Computed values

Q: What does DFT (r2SCAN) give for Al2Pt2Rb (I4/mmm)?
A: The formation energy per atom is -0.60 eV per atom.

Q: What does r²SCAN+U give for Cr2ClF5 (C2)?
A: The formation energy per atom is -2.70 eV per atom.

Task: estimate the DFT-PBE result for Au2KLu3O6 (R-3m).
Answer: total magnetic moment per atom 0.00 μB/atom

Task: estimate the DFT (r2SCAN) result for Zn2TiO4 (P4322).
Answer: total magnetic moment per atom 0.00 μB/atom

Task: estimate the hybrid DFT (HSE06) result for RbCdZrF7 (Cmcm).
Answer: calculated direct gap E_g^dir 7.55 eV

Task: estimate the r²SCAN+rVV10 result for Bi3S3Se3Y (C2/m).
Answer: total magnetic moment per atom 0.00 μB/atom

Q: What does DFT (r2SCAN) give for wolframite-type MoNiO4 (P2/c)?
A: The calculated band gap is 1.77 eV.
Experiment gives MoNiO4 (P2/c) a band gap of 1.7 eV (polycrystal, 295 K, optical reflectance edge).

Task: estimate the DFT (r2SCAN) result for Li3AlS3 (C2).
Answer: calculated direct gap E_g^dir 4.45 eV

Task: estimate the DD-r²SCANH with spin-orbit coupling result for Li2O4SiZn (Pc).
Answer: DD-r2SCANH minimum direct gap minus fundamental gap 0.15 eV

Task: estimate the DFT (r2SCAN) result for CaMgAg (Pnma).
Answer: calculated band gap 0.00 eV

Task: estimate the DFT (r2SCAN) result for BaOTe2Ti2 (P4/mmm).
Answer: total magnetic moment per atom 0.00 μB/atom

Q: What does r²SCAN+U give for MnO3Si (C2/c)?
A: The cell volume per atom is 11.6 Å3/atom.
As measured, MnO3Si (P-1) has a volume of 11.60 Å³/atom (diffraction).

Task: estimate the r²SCAN+U result for AsMnO4 (Cmmm).
Answer: maximum local magnetic moment 3.27 μB, magnetic polarization J 0.00 T and energy change from FM to the most stable non-FM ordering -61 meV per magnetic atom

Task: estimate the DFT (r2SCAN) result for LiPt2O3 (C2/m) (no spin).
Answer: cell volume per atom 13.2 Å3/atom

Task: estimate the r²SCAN+rVV10 result for CsRbSe (F-43m).
Answer: density 3.60 g/cm3, ΔE vs. competing phases 23 meV atom⁻¹ and cohesive energy per atom 2.71 eV per atom

Task: estimate the a study of an altermagnet's splitting in HSE06 (with r²SCAN+U's k-mesh correction) result for MnO5Se (C2/c) (remark: from a coarse k-mesh).
Answer: average altermagnetic spin splitting (HSE06) 0.057 eV